{"formula": "hafnium molybdenum nitride (HfMoN2)", "sg": "P-3m1", "xc": "DFT (PBEsol)", "remark": "doubtful", "average vF [10⁵ m/s]": 3.478}
{"formula": "intermetallic RhPt", "sg": "P-6m2", "case": "under an applied pressure of 8 GPa", "xc": "DFT (PBEsol)", "cell volume per atom [Å³/atom]": 14}
{"formula": "intermetallic Au2CuInSn4", "sg": "Pmn2_1", "case": "under an applied pressure of 1.5 GPa", "xc": "DFT (PBEsol)", "cell length a [Å]": 4.410, "unit-cell edge length b [Å]": 10.69, "c lattice constant [Å]": 7.635, "crystal density [g/cc]": 9.664, "average nearest-neighbour interatomic distance [Å]": 2.714, "shortest Sn–neighbor distance in the first coordination shell [Å]": 2.746}
{"formula": "Pd5IrGeSi2", "sg": "Amm2", "case": "(010)-plane biaxial strain: -3%", "xc": "r2SCAN meta-GGA", "density of states N(E) averaged over approximately EF ± 0.2 eV [states/eV per atom]": 0.329, "strain energy Es [meV atom⁻¹]": 7.946, "average of the two in-plane principal stresses (tension taken as positive) [GPa]": -2.865}
{"formula": "tantalum niobium vanadium oxide (TaNb2VO10)", "sg": "Pm", "case": "-1.5% axial strain along [100] at fixed cross-section", "xc": "DFT (PBEsol)", "average nearest-neighbour interatomic distance [Å]": 1.832, "shortest Ta–neighbor distance in the first coordination shell [Å]": 1.886, "longest Ta bond length in the first coordination shell [Å]": 2.169}
{"formula": "intermetallic Sn4CuAu3", "sg": "P-3m1", "case": "(0001)-plane biaxial strain: -2%", "xc": "DFT (PBE)", "out-of-plane strain ε⊥ for the (0001) orientation [%]": 1.531}
{"formula": "lutetium aluminum tantalum oxide (LuAlTa2O8)", "sg": "P2", "xc": "r2SCAN0", "calculated VBM–CBM gap [eV]": 6.4}
{"formula": "tantalum niobium carbide (Ta2NbC3)", "sg": "P-3m1", "case": "under an applied pressure of 3 GPa", "xc": "DFT (PBE)", "volume strain εV [%]": -0.928}
{"formula": "zinc-blende SiGe", "sg": "F-43m", "xc": "vdW-DF-cx", "Voigt–Reuss–Hill shear modulus [GPa]": 54.79, "aggregate Young's modulus Y (VRH) [GPa]": 132.0, "elastic tensor component C11 [GPa]": 128.3, "elastic tensor component C44 [GPa]": 67.18}
{"formula": "Cd2AsCl", "sg": "R-3m", "xc": "DFT (PBE)", "ΔEf [eV per atom]": -0.4}
{"formula": "bismuth indium oxide (BiIn3O6)", "sg": "R3", "case": "+2% biaxial strain parallel to (0001), zero out-of-plane strain", "xc": "MACE-MPA-0 (machine-learned potential)", "strain energy Es [meV atom⁻¹]": 11.68, "average of the two in-plane principal stresses (tension taken as positive) [GPa]": 6.353}
{"formula": "Cs3CuO", "sg": "P63/mmc", "xc": "AM05", "calculated lowest direct band-gap energy E_dir [eV]": 1.633}
{"formula": "barium tin titanium oxide (Ba2SnTiO6)", "sg": "P4mm", "case": "[001]–[100] shear strain: +4.5%", "xc": "DFT-LDA", "effective mass of electrons [m_0]": 0.50}
{"formula": "intermetallic NiMn", "sg": "Amm2", "xc": "DFT (PBEsol)", "cell length a [Å]": 4.012, "unit-cell edge length b [Å]": 2.508, "c lattice constant [Å]": 4.267, "crystal density [g/cc]": 8.790, "average nearest-neighbour interatomic distance [Å]": 2.463, "shortest Mn–neighbor distance in the first coordination shell [Å]": 2.463}
{"formula": "potassium lutetium fluoride (KLuF4)", "sg": "R-3m", "xc": "DFT (PBE)", "cell volume per atom [Å³/atom]": 16}
{"formula": "niobium oxide (Nb2O5)", "sg": "Cmmm", "xc": "AM05", "cell volume per atom [Å³/atom]": 14, "observed": "Nb2O5 (C2/c): volume = 11.91 Å³/atom (diffraction)"}